ordered Zr0.25Ti1.75N (space group Amm2) was studied in GFN1-xTB (tight binding), where its average volume per atom equals 12.4 Å3/atom. When unstrained Ag3Sb (Pmm2) is measured, the volume is 18.69 Å³/atom (diffraction). Within r2SCAN+rVV10, dyscrasite (Ag3Sb) (space group Pmm2) (ε_[001] = +2%, uniaxial) is found to have an average volume per atom of 19.5 Å3/atom. HfMoO5 (space group I4mm) was studied in PET-MAD-S 1.6 (machine-learned potential), where its average volume per atom equals 19.0 Å3/atom. In the lab, Nb (Im-3m) shows a volume of 17.98 Å³/atom (diffraction). hcp columbium (space group P6_3/mmc) was studied in DFT (PBE), where its average volume per atom equals 18.7 Å3/atom. Sn2GeSi (space group P3m1) (+1.5% biaxial strain in the (0001) plane) was studied in GFN1-xTB (tight binding), where its average volume per atom equals 28.4 Å3/atom. ordered In0.25Ga0.75Te0.5Se0.5 (space group P3m1) was studied in PET-OMat-S+D3(BJ) (machine-learned potential), where its average volume per atom equals 28.3 Å3/atom. CoNiSi4 (space group R-3m) ((0001) biaxial strain, ε = +2%) was studied in DFT (PBEsol), where its average volume per atom equals 13.0 Å3/atom. Within optB88-vdW, SrH4O3 (space group Pmc21) (+1.6% biaxial strain in the (100) plane) is found to have an average volume per atom of 9.4 Å3/atom. CsBiF4 (space group R-3m) was studied in DFT (LDA), where its average volume per atom equals 18.9 Å3/atom. Hf2Si2PI (space group P4mm) (ε_[001] = +2%, uniaxial) was studied in DFT (PBEsol), where its average volume per atom equals 19.0 Å3/atom. Within PET-OMat-S (machine-learned potential), ordered Hf0.2Zr0.4Ti0.4N (space group Immm) ((001) biaxial strain, ε = -0.5%) is found to have an average volume per atom of 11.1 Å3/atom. ordered Sn1.5Ge1.5As4 (space group R3) was studied in SevenNet-l3i5 (machine-learned potential), where its average volume per atom equals 26.6 Å3/atom.